With DFT-r2SCAN, we obtain for CdHg3ZnSe5 (Imm2, orthorhombic) (4 GPa) a volume of 26 Å³/atom. With MS1, we obtain for strontium aluminum niobate (I4/m, tetragonal) (remark: doubtful) a volume of 12 Å³/atom. Calculations on MgHf2N (C2/m) with DFT-r2SCAN yield a volume of 17 Å³/atom. Calculations on RbBrF (I4/mmm) with AM05 yield a volume of 27 Å³/atom. With PET-OMat-S (machine-learned potential), we obtain for ScInAl2N4 (P-4m2, tetragonal) (+1.6% (001) biaxial strain) a volume of 13 Å³/atom. Calculations on wurtsalt ZnZrN2 (+3% (0001) biaxial strain) with PET-MAD-S 1.6 (machine-learned potential) yield a volume of 13 Å³/atom. With rSCAN, we obtain for CaMgSeS (Amm2, orthorhombic) (-3.6% [010] uniaxial strain) a volume of 23 Å³/atom. Calculations on NaCl-type mercury oxide with DFT-r2SCAN yield a volume of 14 Å³/atom. When HgO (Imm2) is measured, the volume is 16.13 Å³/atom (diffraction). With DFT-r2SCAN, we obtain for Pt2Ag5 (C2/m, monoclinic) a volume of 17 Å³/atom. With DFT (LDA), we obtain for Te (Pm-3m) a volume of 30 Å³/atom. Experiment gives Te (P3221) a volume of 33.77 Å³/atom (diffraction). Calculations on ZnGeTe2 (P3m1, trigonal) with r2SCAN+rVV10 yield a volume of 28 Å³/atom. With MACE-MPA-0 (machine-learned potential), we obtain for alpha-Ta2C (P-3m1) a volume of 14 Å³/atom. Measurements on it find a volume of 13.77 Å³/atom (293 K, diffraction). With AM05, we obtain for TiNbMoCu (F-43m, cubic) (+0.5% (001) biaxial strain) a volume of 15 Å³/atom. Calculations on BaCaS2 (R-3m) with DFT-PBEsol yield a volume of 27 Å³/atom. Calculations on Ca2Au3Si (R-3m, rhombohedral) with SG4 yield a volume of 20 Å³/atom. With rev-vdW-DF2, we obtain for Ti3S2Se4 (P-3m1, trigonal) a volume of 20 Å³/atom. Calculations on silver lanthanum double molybdate (I-4, tetragonal) with r2SCAN+rVV10 yield a volume of 14 Å³/atom. With DFT-HSE06, we obtain for VAgGa (P4/nmm, tetragonal) a volume of 15 Å³/atom. With DFT-r2SCAN, we obtain for RbIBrCl (R3m, rhombohedral) a volume of 36 Å³/atom. Calculations on CaAl2La (Fm-3m, cubic) with DFT-r2SCAN yield a volume of 27 Å³/atom. With DFT (LDA), we obtain for Cu2TlAlSeS3 (P1) a volume of 20 Å³/atom. Calculations on lead diselenide (Pa-3, cubic) with r2SCAN+rVV10 yield a volume of 31 Å³/atom. Calculations on BaSr2Zn3O6 (C2) with BEEF-vdW yield a volume of 17 Å³/atom. Calculations on nitrate of potash (R3m, rhombohedral) (+1% (10-10) biaxial strain) with DFT-PBEsol yield a volume of 16 Å³/atom. When unstrained KNO3 (R3m) is measured, the volume is 15.53 Å³/atom (298 K, diffraction).